First-principles data

* InCoFeV (space group F-43m): PBEsol (remark: not the ground state; without LO-TO splitting) highest-frequency Γ mode without LO–TO splitting 247 1/cm
* BaMgAu2Al2 (space group P-3m1): PET-MAD-S 1.6 (machine-learned potential) (remark: without LO-TO splitting) highest-frequency Γ mode without LO–TO splitting 302 1/cm
* PdFe4Ta (space group F-43m): HSE06 (remark: without LO-TO splitting) highest-frequency Γ mode without LO–TO splitting 379 1/cm
* AlGa6P3As4 (space group R3m): r2SCAN (remark: without LO-TO splitting) highest-frequency Γ mode without LO–TO splitting 391 1/cm
* W3VSi2C6 (space group P3m1): PBEsol (remark: without LO-TO splitting) highest-frequency Γ mode without LO–TO splitting 769 1/cm
* PdCo2FeN (space group P4/mmm), under +1.12% shear between [110] and [001]: HSE06 (remark: doubtful: the differences between the cells may be largely numerical noise or rounding; without LO-TO splitting) highest-frequency Γ mode without LO–TO splitting 689 1/cm
* PtSeSO8 (space group Cm), +1.6% biaxial strain in the (010) plane, other dimensions held: r2SCAN+D3(BJ) (remark: without LO-TO splitting) highest-frequency Γ mode without LO–TO splitting 1341 1/cm
* TaScO4 (space group C2/c), in the unit cell of LuTaO4: r2SCAN (remark: without LO-TO splitting) highest-frequency Γ mode without LO–TO splitting 779 1/cm
* ordered In0.5Ga0.5P (space group R3m): PBEsol (remark: without LO-TO splitting) highest-frequency Γ mode without LO–TO splitting 365 1/cm; vs measured: In0.5Ga0.5P (alloy, F-43m): highest zone-centre phonon 372 cm⁻¹ (infrared transmission)
* Na2Al2P2S (space group C2/m): PBEsol (remark: without LO-TO splitting) highest-frequency Γ mode without LO–TO splitting 444 1/cm
* WGe (space group P213), uniaxial [111] strain of -3%: SevenNet-l3i5 (machine-learned potential) (remark: without LO-TO splitting) highest-frequency Γ mode without LO–TO splitting 246 1/cm
* ordered Ga0.25Al0.75P0.5Sb0.5 (space group P-4m2), uniaxial [001] strain of +1%: PBEsol (remark: without LO-TO splitting) highest-frequency Γ mode without LO–TO splitting 398 1/cm
* TaSb4 (space group C2/c): r2SCAN (remark: without LO-TO splitting) highest-frequency Γ mode without LO–TO splitting 198 1/cm
* ordered BeSiP0.5As1.5 (space group C2): PET-OMat-S (machine-learned potential) (remark: without LO-TO splitting) highest-frequency Γ mode without LO–TO splitting 567 1/cm
* SnF4 (space group I-43m): rVV10 (remark: without LO-TO splitting) highest-frequency Γ mode without LO–TO splitting 570 1/cm
* WV3 (space group Fm-3m): LDA (remark: without LO-TO splitting) highest-frequency Γ mode without LO–TO splitting 291 1/cm
* ordered AlP0.25As0.5Sb0.25 (space group P-42m): PBEsol (remark: without LO-TO splitting) highest-frequency Γ mode without LO–TO splitting 388 1/cm
* SiH3I (space group Pmn21), in the unit cell of SiH3Br: r2SCAN+D3(BJ) (remark: without LO-TO splitting) highest-frequency Γ mode without LO–TO splitting 2274 1/cm
* LuKO2 (space group R-3m): PBEsol+D4 (remark: without LO-TO splitting) highest-frequency Γ mode without LO–TO splitting 495 1/cm
* SnMgP2 (space group I-42d), uniaxial [110] strain of +3.6%: PBEsol (remark: without LO-TO splitting) highest-frequency Γ mode without LO–TO splitting 349 1/cm
* Al3Cu4Ti (space group I4/mmm): r2SCAN (remark: without LO-TO splitting) highest-frequency Γ mode without LO–TO splitting 339 1/cm
* Cd2RaSb2 (space group P-3m1), at 2 gigapascals: HSE06 (remark: without LO-TO splitting) highest-frequency Γ mode without LO–TO splitting 144 1/cm
* ordered Ta0.5Nb0.5C (space group R3m): PBEsol (remark: without LO-TO splitting) highest-frequency Γ mode without LO–TO splitting 703 1/cm
* SnScMg2 (space group P4/mmm): WC (remark: without LO-TO splitting) highest-frequency Γ mode without LO–TO splitting 275 1/cm